| formula | symmetry | theory | bulk modulus K calculated within the RPA [GPa] | lab value |
|---|---|---|---|---|
| V2C | Pbcn | the RPA on the bulk modulus (on r2SCAN's orbitals) | 238 | - |
| orthorhombic TaVB3 | Cmcm | the RPA on the bulk modulus (on r2SCAN's orbitals) | 291 | - |
| scheelite-type yttrium orthovanadate | - | the RPA on the bulk modulus (on r2SCAN's orbitals) | 157 | bulk modulus 138 GPa (powder, high-pressure XRD) |
| monoclinic BaBe(PO4)F | Cc | the RPA on the bulk modulus (on r2SCAN's orbitals) | 84 | - |